When TiB (Pnma) is measured, the volume is 10.67 Å³/atom (diffraction).
Task: estimate the r2SCAN+rVV10 result for TiB in Pnma.
Answer: volume per atom 10.6 Å3/atom

Experiment gives Ag3CuS2 (I41/amd) a volume of 18.41 Å³/atom (diffraction).
Task: estimate the PBEsol result for jalpaite Ag₃CuS₂.
Answer: volume per atom 17.1 Å3/atom

Measurements on TbInO3 (P63cm) find a volume of 14.14 Å³/atom (273 K, diffraction).
Task: estimate the PBE0 result for h-TbInO₃.
Answer: volume per atom 14.1 Å3/atom

Experiment gives Nd2Ti2O7 (P21) a volume of 12.26 Å³/atom (293 K, diffraction).
Task: estimate the r2SCAN result for Nd2Ti2O7 in P21.
Answer: volume per atom 12.4 Å3/atom